Calculated properties

r²SCAN gives SnSi4CGe4 (I-4m2) a DOS within ~0.2 eV of E<sub>F</sub> of 0.133 states/eV per atom.

sX-LDA gives LuPd2Sb (Fm-3m) a DOS within ~0.2 eV of E<sub>F</sub> of 0.166 states/eV per atom and a mean Fermi speed of 7.150 10⁵ m/s.

MS0 predicts that Pd<sub>3</sub>Co (No. 129) (constrained to the CoNi<sub>3</sub> lattice) has a DOS within ~0.2 eV of E<sub>F</sub> of 0.958 states/eV per atom, a spin polarization near E<sub>F</sub> of -13.45 % and a largest atomic spin magnetic moment of 1.760 μ_B. Experimentally, unstrained Pd3Co (phase not stated) has an ordered moment of 1.92 μB (for Co, neutron diffraction).

GGA-PBEsol predicts that Pt<sub>2</sub>Mo<sub>2</sub>TiTa<sub>3</sub> (No. 107) has a DOS within ~0.2 eV of E<sub>F</sub> of 0.737 states/eV per atom.

optB88-vdW predicts that IrBa<sub>2</sub>O<sub>4</sub> (No. 10) has a DOS within ~0.2 eV of E<sub>F</sub> of 0.563 states/eV per atom, a spin polarization near E<sub>F</sub> of -61.50 % and a largest atomic spin magnetic moment of 0.507 μ_B. In the lab, IrBa2O4 (I4/mmm) shows an ordered moment of 0.34 μB (for Ir, muon spin rotation).

GGA-PBEsol gives TaW<sub>3</sub>B<sub>4</sub> (No. 38) ((100)-plane biaxial strain: +2%) a DOS within ~0.2 eV of E<sub>F</sub> of 0.336 states/eV per atom, an energy difference ΔE with respect to the unstrained lattice of 15.85 meV per atom and a direction-averaged in-plane stress σ<sub>ip</sub> (positive for tension) of 11.81 GPa.

OFR2 gives Ag<sub>3</sub>Ti (No. 129) a DOS within ~0.2 eV of E<sub>F</sub> of 0.348 states/eV per atom.

MS-PBEl gives La5PAs4 (Immm) a DOS within ~0.2 eV of E<sub>F</sub> of 0.056 states/eV per atom.

HSE predicts that Zn<sub>4</sub>NiLu (No. 216) (constrained to the LuRuZn<sub>4</sub> lattice) has a DOS within ~0.2 eV of E<sub>F</sub> of 0.499 states/eV per atom.

N12 predicts that Nb4GaC2 (R-3m) has a DOS within ~0.2 eV of E<sub>F</sub> of 0.424 states/eV per atom.

vdW-DF2 gives Sc5Co4Ga (P4/mmm) a DOS within ~0.2 eV of E<sub>F</sub> of 0.508 states/eV per atom, a spin polarization near E<sub>F</sub> of 31.18 % and a largest atomic spin magnetic moment of 0.705 μ_B.

r²SCAN predicts that VMn2Sn (P4/mmm) (remark: doubtful) has a DOS within ~0.2 eV of E<sub>F</sub> of 0.418 states/eV per atom, a mean Fermi speed of 4.145 10⁵ m/s, a spin polarization near E<sub>F</sub> of 24.67 % and a largest atomic spin magnetic moment of 3.701 μ_B.

mBEEF gives MnTa<sub>2</sub>S<sub>2</sub>Se<sub>4</sub> (No. 156) (remark: doubtful: the cells may be in different spin or electronic states, so their differences needn't come from the stated change) a DOS within ~0.2 eV of E<sub>F</sub> of 0.304 states/eV per atom and a spin polarization near E<sub>F</sub> of -11.10 %.

rev-vdW-DF2 predicts that 1T-molybdenum disulfide has a DOS within ~0.2 eV of E<sub>F</sub> of 0.441 states/eV per atom and a mean Fermi speed of 3.789 10⁵ m/s.

GGA-PBEsol gives Ga3PAs2 (P-3m1) (on the lattice of In3PAs2) a DOS within ~0.2 eV of E<sub>F</sub> of 0.626 states/eV per atom.

HSE gives MoSiO2 (P3m1) a DOS within ~0.2 eV of E<sub>F</sub> of 0.235 states/eV per atom and a mean Fermi speed of 7.750 10⁵ m/s.

rSCAN gives MoCo5PtAl (Amm2) (remark: doubtful) a DOS within ~0.2 eV of E<sub>F</sub> of 0.924 states/eV per atom, a spin polarization near E<sub>F</sub> of -31.74 % and a largest atomic spin magnetic moment of 1.463 μ_B.

LDA (VWN) gives GaHf<sub>3</sub>C (No. 221) a DOS within ~0.2 eV of E<sub>F</sub> of 0.485 states/eV per atom.

GGA-PBEsol predicts that Cd<sub>3</sub>CrTe<sub>4</sub> (No. 215) (constrained to the CrCu<sub>3</sub>Te<sub>4</sub> lattice) has a DOS within ~0.2 eV of E<sub>F</sub> of 0.443 states/eV per atom, a spin polarization near E<sub>F</sub> of 91.77 % and a largest atomic spin magnetic moment of 3.682 μ_B.

HSE gives Ag5Cu3 (I4mm) a DOS within ~0.2 eV of E<sub>F</sub> of 0.210 states/eV per atom.

HSE predicts that LiPdSr<sub>2</sub>As<sub>2</sub> (No. 187) has a DOS within ~0.2 eV of E<sub>F</sub> of 0.188 states/eV per atom.

LAK gives Ir<sub>3</sub>W (No. 221) a DOS within ~0.2 eV of E<sub>F</sub> of 0.658 states/eV per atom and a mean Fermi speed of 4.696 10⁵ m/s.

r²SCAN predicts that Ni2Ru (P2/m) (on the lattice of Ni2Cu) has a DOS within ~0.2 eV of E<sub>F</sub> of 1.357 states/eV per atom.

LDA predicts that VSn<sub>2</sub>Se<sub>5</sub>Te (No. 156) has a DOS within ~0.2 eV of E<sub>F</sub> of 0.526 states/eV per atom, a spin polarization near E<sub>F</sub> of 57.35 % and a largest atomic spin magnetic moment of 1.325 μ_B.

LDA predicts that Co<sub>3</sub>Pd (No. 187) has a DOS within ~0.2 eV of E<sub>F</sub> of 1.008 states/eV per atom, a mean Fermi speed of 2.999 10⁵ m/s, a spin polarization near E<sub>F</sub> of -64.35 % and a largest atomic spin magnetic moment of 1.720 μ_B.

HSE12s gives Pd<sub>2</sub>Co (No. 12) (spin-polarized, FM) a DOS within ~0.2 eV of E<sub>F</sub> of 0.261 states/eV per atom, a spin polarization near E<sub>F</sub> of -21.01 % and a largest atomic spin magnetic moment of 2.626 μ_B.

WC gives Bi<sub>2</sub>Ag<sub>3</sub> (No. 12) a DOS within ~0.2 eV of E<sub>F</sub> of 0.372 states/eV per atom.

GGA-PBEsol gives Ga<sub>4</sub>BP<sub>4</sub>Sb (No. 160) a DOS within ~0.2 eV of E<sub>F</sub> of 0.120 states/eV per atom.

GGA-PBEsol gives WNb<sub>5</sub>Si<sub>4</sub> (No. 123) a DOS within ~0.2 eV of E<sub>F</sub> of 0.684 states/eV per atom.

r²SCAN+rVV10 gives Ag<sub>4</sub>Li (No. 71) a DOS within ~0.2 eV of E<sub>F</sub> of 0.249 states/eV per atom.

HSE03 predicts that Mo<sub>2</sub>V<sub>5</sub> (No. 139) has a DOS within ~0.2 eV of E<sub>F</sub> of 1.019 states/eV per atom.

LDA (VWN) predicts that CuAg<sub>7</sub> (No. 65) has a DOS within ~0.2 eV of E<sub>F</sub> of 0.246 states/eV per atom.